Mg<sub>2</sub>Sc<sub>7</sub>InTiTe<sub>14</sub>Se<sub>2</sub> in R3m, rhombohedral, copper interstitial | r2SCAN+rVV10 (remark: in a cell of 27 atoms) | ΔV<sub>rel</sub>(Cu_i) -5.4 Å³
Eu<sub>2</sub>B<sub>2</sub>O<sub>5</sub> in P-1, triclinic | r2SCAN | B<sub>0</sub> 73 GPa
KCo<sub>4</sub>Ga<sub>5</sub> in P4/nmm, tetragonal, (001) facet | r2SCAN+rVV10 | surface energy 0.21 J m⁻²
NaCeGe<sub>2</sub>N<sub>4</sub> in I-4, tetragonal | HSE06 | calculated energy gap 3.61 eV
Lu<sub>2</sub>SiO<sub>4</sub>(SO<sub>4</sub>) in I-4m2, tetragonal | r2SCAN | electronic dielectric permittivity ε<sub>el</sub> (r2SCAN meta-GGA) 3.18
Mn<sub>7</sub>Ni<sub>8</sub>Al<sub>5</sub> in R3m, rhombohedral, neutral manganese vacancy, manganese chemical potential at its upper limit | r2SCAN | defect formation energy 0.15 eV
yttrium gallium garnet (YGG) | r2SCAN | E<sub>f</sub> -2.82 eV/atom
LiSrCaZnPN<sub>4</sub> in P2<sub>1</sub>, monoclinic | an estimate of Ce³⁺'s light (r2SCAN+U ΔSCF and a learned potential's force constants, scaled to measurement) (remark: in a strongly distorted host) | predicted energy of the 5d–4f luminescence of Ce³⁺ 1.27 eV
SrMg<sub>7</sub>Zn<sub>16</sub>N<sub>16</sub> in P-3m1, trigonal | r2SCANh | calculated energy gap 1.28 eV
Cs<sub>3</sub>YRu<sub>4</sub>Si<sub>2</sub>P<sub>2</sub> in Cmcm, orthorhombic | r2SCAN+rVV10 | magnetic moment 0.00 μB/atom
MgRe2N4 in Pnnm, elements: metals | r2SCAN | minimum site-exchange energy of two unlike atoms 7.44 eV
wurtzite gallium(III) nitride, hydrogen interstitial | the study of a defect (r2SCAN, against HSE06's band edges) | defect formation energy E<sub>f</sub> (E<sub>F</sub> at midgap, most favorable chemical potentials) 1.91 eV
BaBiO<sub>2</sub>Cl in Cmcm, orthorhombic | r2SCAN | calculated energy gap 3.70 eV; vs measured: band gap = 3.71 eV (powder, UV-vis diffuse reflectance)
Lu<sub>4</sub>C<sub>3</sub> in I-43d, cubic, (100) facet | r2SCAN+rVV10 | ionization potential (semilocal DFT) 3.31 eV | electron affinity χ from a semilocal functional 2.59 eV
α-tin(II) sulfide in Pnma, orthorhombic, hydrogen interstitial | r2SCAN+rVV10, against HSE06's band edges | donor ionization energy 0.29 eV | acceptor level position above E<sub>v</sub> 0.88 eV | distance of the deepest charge transition level from the closer band edge 0.29 eV | ΔE<sub>form</sub>(H_i, q = +1) at the VBM 0.90 eV
elemental bismuth-II | r2SCAN+rVV10 | E<sub>f</sub> 0.07 eV/atom
aluminium molybdate (Al<sub>2</sub>Mo<sub>3</sub>O<sub>12</sub>) in Ia-3d, cubic | r2SCAN+U+rVV10 | elastic shear modulus 39 GPa | Young's modulus 98 GPa
zirconium oxide (ZrO<sub>2</sub>) in P-3m1, trigonal | G0W0 with the Bethe-Salpeter equation (from r2SCAN) | G0W0-BSE energy of the first direct exciton 5.69 eV | calculated E<sub>b</sub> of the optical-gap exciton 0.92 eV
Be<sub>2</sub>BPN<sub>4</sub> in C222<sub>1</sub>, orthorhombic, (110) facet | r2SCAN | surface energy 0.80 J m⁻²
CsIr2As2 in I4/mmm | r2SCAN | elastic shear modulus 41 GPa | Young's modulus 100 GPa
LiPrCo<sub>26</sub>Ni<sub>14</sub>Al<sub>4</sub>B<sub>12</sub> in R3m, rhombohedral | r2SCAN (remark: 4f moments left out) | magnetic moment 0.68 μB/atom
Sr<sub>3</sub>ZrSi<sub>2</sub>O<sub>9</sub> in P2<sub>1</sub>/c, monoclinic | r2SCAN | density 4.28 g cm⁻³ | signed distance to the hull of all other phases (positive above) 4 meV atom⁻¹ | cohesive energy (E<sub>coh</sub>) 6.44 eV/atom
Y<sub>2</sub>Ir<sub>3</sub>Al<sub>9</sub> in Cmcm, orthorhombic, (100) facet | r2SCAN | surface energy 1.85 J m⁻²
NbW<sub>2</sub>SeS<sub>4</sub>Cl in R3m, rhombohedral | r2SCAN+rVV10 | E<sub>f</sub> -1.04 eV/atom